formula	space group	system	experiment	method	remark	result
rock-salt TiC	Fm-3m, #225	neutral vacancy on the C sublattice (VC), 32-atom cell	-	DFT-PBEsol	-	density of states within about 0.4 eV of the Fermi level 0.228 states/eV per atom
rhombohedral FeLaO3	R-3c, #167	-	FeLaO3 (orthorhombic perovskite, Pnma): ordered moment 4.6 μB (for Fe)	DFT-PBEsol	-	density of states within about 0.4 eV of the Fermi level 0.529 states/eV per atom; spin polarisation near the Fermi level -60.91 %; largest spin moment on one atom 2.592 μB
PtNiSi	P3m1	-	-	DFT-PBE	-	density of states within about 0.4 eV of the Fermi level 0.362 states/eV per atom
Ti6BSi2	P-62m	neutral Ti vacancy (11-fold site), 27-atom cell	-	DFT (LDA)	-	density of states within about 0.4 eV of the Fermi level 0.910 states/eV per atom
LaPd2Sb2	P4/nmm	neutral Sb vacancy (4-fold site), 30-atom cell	-	AM05	-	density of states within about 0.4 eV of the Fermi level 0.455 states/eV per atom
cubic CuPd2Li	Fm-3m, #225	-	-	revPBE	-	density of states within about 0.4 eV of the Fermi level 0.482 states/eV per atom
trigonal Hf5TaCN5	P3m1, #156	neutral vacancy on the N sublattice (VN) (site 3 of 5), 36-atom cell	-	DFT-r2SCAN	-	density of states within about 0.4 eV of the Fermi level 0.278 states/eV per atom
rhombohedral SnNiSb2	R3m, #160	-	-	DFT (LDA)	-	density of states within about 0.4 eV of the Fermi level 0.590 states/eV per atom
lacunar spinel Ta4GaSe8	-	neutral vacancy on the Se sublattice (VSe) (4-fold site), 26-atom cell	-	DFT (LDA)	doubtful	density of states within about 0.4 eV of the Fermi level 0.358 states/eV per atom
cubic AlPtMo6	Pm-3, #200	neutral vacancy on the Mo sublattice (VMo), 32-atom cell	-	DFT-PBEsol	-	density of states within about 0.4 eV of the Fermi level 0.754 states/eV per atom
PbCdTe2	R-3m	I substituting for Te, 1 in 14	-	DFT-PBE	doubtful	density of states within about 0.4 eV of the Fermi level 0.155 states/eV per atom
monoclinic NiPdSi2	P2_1/m, #11	-	-	DFT-r2SCAN	-	density of states within about 0.4 eV of the Fermi level 0.304 states/eV per atom